With GGA-PBEsol, we obtain for ordered CdS₀.₆Se₀.₄ in R3m a ρ_calc of 5.185 g/cm3, a nearest-neighbor distance averaged over all atoms of 2.555 angstrom, a lattice parameter a of 4.196 angstrom, a c-axis length of 51.43 angstrom and an average of the 4 shortest interatomic distances from the Cd site of 2.571 angstrom. Calculations on WNbS₄ in Cm (+3.6% [001]/[010] shear strain) with rev-vdW-DF2 yield a density of states within about 0.2 eV of the Fermi energy of 0.460 states/eV per atom. Calculations on Al₃Cu in P4/mmm with EAM (force field) yield an atomic volume of 15.5 Å³ per atom. With HSE06 hybrid DFT, we obtain for Si₃GeSn₂ in P3m1 a calculated smallest valence-to-conduction band gap at the same k-point of 0.291 eV. Calculations on AlGaAu₆F₁₂ in R-3m with GGA-PBEsol yield a formation energy from the elements of -1.23 eV per atom. With GGA-PBE, we obtain for Sn2SSe in P4/mmm (+1.6% uniaxial strain along [100], other dimensions held) a nearest-neighbor distance averaged over all atoms of 2.979 angstrom, a shortest Sn–neighbor distance in the first coordination shell of 2.979 angstrom and a d_max from Sn to its first coordination shell of 3.001 angstrom. Calculations on NbFePb₂O₆ in P4/mmm with GGA-PBEsol yield a magnetic moment per atom of 0.33 μ_B/atom. Calculations on 3R-MoSSe in R3m (ε_biax = +2% in the (0001) plane, all other strains zero) with HSE06@PBE yield a calculated smallest valence-to-conduction band gap at the same k-point of 1.898 eV. Calculations on MgCaCl₄ in C2/m with PBE+D3 yield a calculated energy gap of 4.64 eV. With PET-MAD-S 1.6 (machine-learned potential), we obtain for orthorhombic cobalt diantimonide (ε_[010] = +1%, uniaxial) an atomic volume of 20.3 Å³ per atom. With GGA-PBE, we obtain for CdZnTe2 in P-4m2 (on the lattice of HgZnTe2) a bulk elastic modulus of 38 GPa. Calculations on WHfN₂ in P-6m2 (+1.5% biaxial strain parallel to (0001)) with GGA-PBEsol yield a calculated energy gap of 0.00 eV. Calculations on Pt3PdSi4 in Pm with PET-OMat-S (machine-learned potential) yield a modulus of rigidity (Hill average) of 48.92 GPa and a Young's modulus (Voigt–Reuss–Hill average) of 133.7 GPa. In the lab, unstrained Li8PbO6 (R-3) shows a = 5.543, c = 15.63 Å (diffraction). With GGA-PBEsol, we obtain for octalithium plumbate in R-3 (ε_[0001] = -1.6%, uniaxial) a lattice parameter a of 5.556 angstrom, a c-axis length of 15.39 angstrom, a ρ_calc of 4.342 g/cm3, a nearest-neighbor distance averaged over all atoms of 1.928 angstrom, a shortest O–neighbor distance in the first coordination shell of 1.874 angstrom and a d_max from O to its first coordination shell of 2.193 angstrom. Calculations on PtVTe₄ in P2/m with LAK (remark: doubtful: it includes the strain energy of another functional's geometry) yield a formation energy from the elements of -0.28 eV per atom. With HSE03, we obtain for K2NiO2 in I4/mmm (-3.6% biaxial strain in the (001) plane) a calculated energy gap of 3.13 eV.